Computed values

Compound & Symmetry & Case & measured & Functional & Remark & Average volume per atom [Å³ per atom] \\
\hline
ordered Al$_{0.75}$Ga$_{0.25}$Sb$_{0.75}$P$_{0.25}$ & R3m, #160 & - & - & HSE06 & - & 26.8 \\
AuBiOSe & Cmme, #67 & - & - & HSE06 & - & 19.5 \\
PdPt$_3$Ni$_4$Ge$_2$Si$_2$ & I4mm, #107 & - & - & r2SCAN & - & 13.1 \\
NaLi$_2$MoF$_6$ & R-3, #148 & ε_[0001] = -1.5%, uniaxial & - & HSE06 & - & 12.1 \\
AlB$_3$N$_4$ & P-4m2, #115 & ε_[110] = -1.5%, uniaxial & - & PET-OMat-S (machine-learned potential) & - & 6.9 \\
Y5Pb2O12 & C2/m & - & - & r2SCAN & - & 14.2 \\
BiAlTe$_3$ & P2$_1$/m, #11 & - & - & PET-OMAD-S+D3(BJ) (machine-learned potential) & - & 32.8 \\
Ta2SiC & Immm & - & - & OFR2 & - & 14.5 \\
ZnGa2SiP4 & I-42m & - & - & r2SCAN+SOC & - & 19.6 \\
Ca$_4$Cu$_3$AuGa$_2$ & Cm, #8 & +2% (001) biaxial strain & - & r2SCAN+SOC & - & 21.7 \\
AgMn$_2$AlO$_4$ & I-42m, #121 & - & - & PET-OMat-S (machine-learned potential) & not the ground state & 13.5 \\
HgY & Pm-3m, #221 & - & volume = 24.92 Å³/atom (diffraction) & PET-OMAD-S (machine-learned potential) & - & 24.6 \\
Ti$_2$Si$_3$C$_5$ & R3m, #160 & - & - & PBEsol & - & 11.3 \\
Zr$_4$O & Pm-3m, #221 & - & - & TM & - & 18.7 \\
Na2POF5 & Imm2 & - & - & SevenNet-0 (machine-learned potential) & - & 15.2 \\
ZrNbMoRu & F-43m, #216 & - & - & MACE-MPA-0 (machine-learned potential) & - & 17.2 \\